SCAN run on Cl6Fr2KSc [Fm-3m] finished: ΔHf = -2.4 eV/atom
PBEsol run on FeMnSi2Y [F222], pressurized to 3 GPa finished: average volume per atom = 15 A^3/atom
PBEsol run on Mg7Sn [Fm-3m] finished: average volume per atom = 22 A^3/atom
CHGNet 0.3.0+D3(BJ) (machine-learned potential) run on C6H16ClN [P31c], at 1.5 GPa finished: minimum optical phonon frequency ω_min at the Γ point (imaginary modes negative) = 27.43 cm-1
r2SCAN+D3(BJ) run on MoS2 [P-6m2] finished: average volume per atom = 18 A^3/atom; vs measured: MoS2 (R3m): volume = 17.61 Å³/atom (diffraction)
PBEsol run on BaCaPb [P4/nmm] finished: c44 = 12.47 GPa, Voigt-Reuss-Hill Poisson ratio ν_VRH = 0.260, polycrystalline longitudinal elastic wave velocity vl = 2.913 km/s, aggregate shear-wave velocity VS = 1.660 km/s, θD^el = 163.0 K
PBEsol run on Sc6Se4Te [C2/m] finished: minimum optical phonon frequency ω_min at the Γ point (imaginary modes negative) = 51.12 cm-1
PET-OMat-S (machine-learned potential) run on Hf2Mn2N [Cmmm] finished: polycrystalline shear modulus in the Voigt-Reuss-Hill approximation = 78.63 GPa, Hill-averaged Young's modulus = 198.5 GPa, Voigt-Reuss-Hill Poisson ratio ν_VRH = 0.262, polycrystalline longitudinal elastic wave velocity vl = 4.612 km/s, aggregate shear-wave velocity VS = 2.618 km/s, θD^el = 360.3 K